Computed values

C15 CaAl2 [Fd-3m], neutral Al-on-Ca antisite, 24-atom cell, Al-rich by rSCAN (remark: doubtful: it includes the strain energy of another functional's geometry) → ΔE_f 0.79 eV
Ti2NBr [P-6m2] by RPBE (remark: doubtful: it includes the strain energy of another functional's geometry) → heat of formation -0.62 eV/atom
monoclinic GaB2As3 [Cm] by r²SCAN → unit cell dimension a 6.245 Å, b 10.75 Å, unit-cell edge length c 3.563 Å
monoclinic ordered Ge0.5Si0.5O2(0 0 1) surface [P21], 7.1 Å film by GGA-PBE → valence band maximum below the vacuum level 8.07 eV
Zn2PBr [P3m1], sheet, 1 layer by HSE (remark: doubtful) → E_vac − E_CBM 3.43 eV
AlBN2, 2D form by r²SCAN → calculated band gap E_g 3.90 eV
orthorhombic ZnSiN2 [Pna21], (100) surface, 7.9 Å film by PBE+D3(BJ) (remark: doubtful: it includes the strain energy of another functional's geometry) → surface energy σ 2.22 J/m²
corundum-type In2O3(0001) surface, 9.7 Å film by HSE06@PBE → E_vac − E_CBM 4.83 eV [measured: In2O3 (Ia-3): electron affinity 4.5 eV]
rhombohedral ordered In1.5Ga0.5S3 [R3], neutral In(i) center, 30-atom cell, from the pure elements by SevenNet-0 (machine-learned potential) → ΔE_f 0.32 eV
rhombohedral ordered In0.8Ga0.2P0.6Sb0.4(11-20) surface [R3m], 8.5 Å film by GGA-PBEsol → surface energy σ 0.42 J/m²
InGaS3 [Cc], (010) surface, 13.3 Å film by HSE06@PBE → calculated min. direct gap 2.576 eV [measured: bulk InGaS3 (P61): band gap 2.73 eV (imaging spectroscopic ellipsometry)]
Ge2BiSb3Te8 [Cm] by rev-vdW-DF2 → heat of formation -0.13 eV/atom
orthorhombic ordered Sc0.5Al0.5N(0 1 0) surface [Pna21], 3.4 Å film by GGA-PBEsol → surface energy σ 1.71 J/m²
t-Te, neutral V(Te) center, 27-atom cell, from the pure elements by PET-OMat-S+D3(BJ) (machine-learned potential) → ΔE_f 0.80 eV [measured: Te (P3121): vacancy formation energy 0.8 eV (single crystal, approximate, from quenched-in acceptor concentration attributed to vacancies, quenching)]
trigonal VSe2 (vanadium selenide) [P-3m1], 2D form, 5 layers by DFT-LDA → density of states N(E) averaged over approximately E_F ± 0.2 eV 0.806 states/eV per atom
zinc-blende GaBi [F-43m] by revPBE+D3(BJ) → density of states N(E) averaged over approximately E_F ± 0.2 eV 0.091 states/eV per atom